{"compound": "ScTaMn4", "space_group": "R3m", "method": "r2SCAN", "volume [Å³/atom]": 14.9}
{"compound": "LaOs2Si2", "space_group": "I4/mmm", "method": "r2SCAN", "volume [Å³/atom]": 18.0}
{"compound": "Ba2Ca2BiPO", "space_group": "I4mm", "method": "r2SCAN+rVV10", "volume [Å³/atom]": 28.3}
{"compound": "SrCaAl", "space_group": "C2/m", "method": "r2SCAN", "volume [Å³/atom]": 38.3}
{"compound": "PtCu4Au3", "space_group": "I4/mmm", "method": "r2SCAN", "volume [Å³/atom]": 14.2}
{"compound": "La6Pt5Au", "space_group": "C2/m", "method": "r2SCAN", "volume [Å³/atom]": 27.6}
{"compound": "NiSnF6·6H2O", "space_group": "R-3", "method": "r2SCAN+U+rVV10", "volume [Å³/atom]": 10.1}
{"compound": "Cs3Pt2O4", "space_group": "Cmcm", "method": "r2SCAN", "volume [Å³/atom]": 22.0}
{"compound": "Ti7Rh", "space_group": "Immm", "method": "r2SCAN", "volume [Å³/atom]": 16.5}
{"compound": "NiNTe", "space_group": "P21/c", "method": "r2SCAN+rVV10", "volume [Å³/atom]": 21.9}
{"compound": "RbHg3F7", "space_group": "C2/m", "method": "r2SCAN", "volume [Å³/atom]": 16.4}
{"compound": "Rb2K3TlBr6", "space_group": "C2/m", "method": "r2SCAN+rVV10", "volume [Å³/atom]": 36.8}
{"compound": "RbK2InI4", "space_group": "P2/m", "method": "r2SCAN+rVV10", "volume [Å³/atom]": 44.0}
{"compound": "Na3YbAt6", "space_group": "C2", "method": "r2SCAN+rVV10", "volume [Å³/atom]": 39.7}
{"compound": "AcSiI", "space_group": "P-3m1", "method": "r2SCAN+rVV10", "volume [Å³/atom]": 33.1}
{"compound": "CsBiBr4", "space_group": "P21/c", "method": "r2SCAN+rVV10", "volume [Å³/atom]": 38.4}
{"compound": "Cs2SrBr2Cl2", "space_group": "I4/mmm", "method": "r2SCAN+rVV10", "volume [Å³/atom]": 40.2}
{"compound": "NiS6F2", "space_group": "C2/m", "method": "r2SCAN+rVV10", "volume [Å³/atom]": 18.6}
{"compound": "Cs2CeAg2Se4", "space_group": "C2/m", "method": "r2SCAN+rVV10", "volume [Å³/atom]": 29.7}
{"compound": "Ca2Ag3Zn", "space_group": "Fmmm", "method": "r2SCAN", "volume [Å³/atom]": 23.0}
{"compound": "La2IrAgIn", "space_group": "P21/m", "method": "r2SCAN", "volume [Å³/atom]": 26.4}
{"compound": "Li2HgPdBr6", "space_group": "P1", "method": "r2SCAN+rVV10", "volume [Å³/atom]": 26.1}
{"compound": "Ni3As", "space_group": "Cmcm", "method": "r2SCAN", "volume [Å³/atom]": 11.8}
{"compound": "AuAs2", "space_group": "Pnnm", "method": "r2SCAN", "volume [Å³/atom]": 21.0}
{"compound": "LaRhPdAl2", "space_group": "P4/nmm", "method": "r2SCAN", "volume [Å³/atom]": 19.2}
{"compound": "Zr3NiAu2Al3", "space_group": "P-62m", "method": "r2SCAN", "volume [Å³/atom]": 17.6}
{"compound": "Y2NiIrSi4", "space_group": "Amm2", "method": "r2SCAN", "volume [Å³/atom]": 17.0}
{"compound": "CsY(SeO3)2", "space_group": "Pa-3", "method": "r2SCAN", "volume [Å³/atom]": 17.4, "lab value": "volume 17.10 Å³/atom (298 K, diffraction)"}
{"compound": "δ1-LiZnPO4", "method": "r2SCAN", "volume [Å³/atom]": 11.8, "lab value": "LiZnPO4 (Cc): volume 12.02 Å³/atom (diffraction)"}
{"compound": "Ca2Au7Ga", "space_group": "P-4m2", "method": "r2SCAN", "volume [Å³/atom]": 21.0}
{"compound": "La6Sb3Te2Se", "space_group": "C2/m", "method": "r2SCAN+rVV10", "volume [Å³/atom]": 33.4}
{"compound": "ScGaGe", "space_group": "Cmmm", "method": "r2SCAN", "volume [Å³/atom]": 17.8}